Calculations on EuPdPtAs2 (europium palladium platinum arsenide) in P4/nmm (-3% equibiaxial strain in (001)) with DFT-PBE yield a cell volume per atom of 19.6 Å^3/atom.

Calculations on ordered ZnGe0.25Si0.75N2 in P-4 (-0.8% equibiaxial strain in (110)) with PET-OMAD-S (machine-learned potential) yield a cell volume per atom of 10.4 Å^3/atom.

With DFT-PBEsol, we obtain for GaVCGe in R3m a cell volume per atom of 15.1 Å^3/atom.

With DFT (LDA), we obtain for InAl5N5P in P3m1 a cell volume per atom of 12.3 Å^3/atom.

With WC, we obtain for GaPO4 in I-4 a cell volume per atom of 15.3 Å^3/atom. As measured, GaPO4 (P3121) has a volume of 12.60 Å³/atom (173 K, diffraction).

Calculations on CaZn3O4 (calcium zinc oxide) in R3m with DFT-r2SCAN yield a cell volume per atom of 13.1 Å^3/atom.

With DFT (LDA), we obtain for Ca2PCl in P3m1 a cell volume per atom of 27.0 Å^3/atom.

Calculations on ordered ReS0.25Se1.25Te0.5 in Pm with PBE+D3(BJ) yield a cell volume per atom of 20.6 Å^3/atom.

Calculations on ordered Al0.75Ga0.25Te in I422 (pressurized to 6 GPa) with DFT (LDA) yield a cell volume per atom of 23.1 Å^3/atom.

With DFT-PBE, we obtain for ordered W0.5Mo0.5Co3 in P-6m2 (+0.8% equibiaxial strain in (11-20)) a cell volume per atom of 11.6 Å^3/atom.

Calculations on Pb2SnTiO6 (lead tin titanium oxide) in P4mm (+2% equibiaxial strain in (001)) with DFT-PBEsol yield a cell volume per atom of 13.4 Å^3/atom.

With PET-MAD-S 1.6 (machine-learned potential), we obtain for ZrSiC2 in R3m (+3.6% equibiaxial strain in (0001)) a cell volume per atom of 14.1 Å^3/atom.

With DFT-r2SCAN, we obtain for TaTi4C5 (tantalum titanium carbide) in R-3m (uniaxial strain ∥ [0001]: +3%) a cell volume per atom of 10.6 Å^3/atom.

With PET-OMat-S (machine-learned potential), we obtain for MnCd3 intermetallic in P4/mmm (remark: doubtful: it relaxed to a cell whose proportions differ from the given one's by over 8%) a cell volume per atom of 18.1 Å^3/atom.

With DFT-PBEsol, we obtain for Si2CSn in Pmm2 (pressurized to 2.5 GPa) a cell volume per atom of 16.8 Å^3/atom.

Calculations on Pb2SnS2Se in Imm2 (uniaxial strain ∥ [100]: +1%) with DFT-PBEsol yield a cell volume per atom of 25.9 Å^3/atom.

With SevenNet-l3i5 (machine-learned potential), we obtain for ordered AlP0.8As0.2 in Imm2 a cell volume per atom of 21.3 Å^3/atom.

With CHGNet 0.3.0 (machine-learned potential), we obtain for antifluorite Rb2S in Fm-3m (at 1 GPa) a cell volume per atom of 37.6 Å^3/atom. Experimentally, Rb2S (Fm-3m) at ambient pressure has a volume of 37.31 Å³/atom (diffraction).

Calculations on SrFePt in Imma with DFT-PBEsol yield a cell volume per atom of 18.6 Å^3/atom.

With MACE-MPA-0 (machine-learned potential), we obtain for BaCaIrO4 (barium calcium iridium oxide) in I4mm a cell volume per atom of 14.5 Å^3/atom.

With r2SCAN+rVV10, we obtain for α-MgCl2 (pressurized to 1 GPa) a cell volume per atom of 21.1 Å^3/atom. Experimentally, MgCl2 (R-3m) at ambient pressure has a volume of 21.88 Å³/atom (diffraction).

Calculations on ordered Cd0.5Zn0.5Te in R3m with DFT-PBE yield a cell volume per atom of 32.8 Å^3/atom.

Calculations on ordered Sr0.5Ca0.5ZrO3 in P4/mmm with SCAN yield a cell volume per atom of 14.1 Å^3/atom.

With DFT-PBEsol, we obtain for Nb3W2Mo2 intermetallic in Fmm2 a cell volume per atom of 16.3 Å^3/atom.

With PBE+D4, we obtain for AgAuO (silver gold oxide) in Cmme a cell volume per atom of 17.5 Å^3/atom.

With PET-OMat-S (machine-learned potential), we obtain for InAuO (indium gold oxide) in Cmme (pressurized to 15 GPa) a cell volume per atom of 16.3 Å^3/atom.

Calculations on ordered Ga0.75Al0.25N in Cm (-2% equibiaxial strain in (010)) with GFN1-xTB (tight binding) yield a cell volume per atom of 12.5 Å^3/atom.

Calculations on ordered CrW0.5Mo0.5N2 in P3m1 (P3m1-ordered, unlike-pair fraction 14%) with MACE-MPA-0 (machine-learned potential) yield a cell volume per atom of 9.3 Å^3/atom.

With SevenNet-0 (machine-learned potential), we obtain for Pd3Pb2S2 (palladium lead sulfide) in R-3m a cell volume per atom of 21.6 Å^3/atom.

With DFT-PBEsol, we obtain for GeSb2Te4 in I-4m2 a cell volume per atom of 30.5 Å^3/atom.

With DFT-PBEsol, we obtain for MnFeNi2 intermetallic in Imm2 (+0.5% equibiaxial strain in (001)) a cell volume per atom of 10.7 Å^3/atom.

With revPBE, we obtain for ordered Ti0.5Zr0.5C in P4/mmm a cell volume per atom of 11.9 Å^3/atom.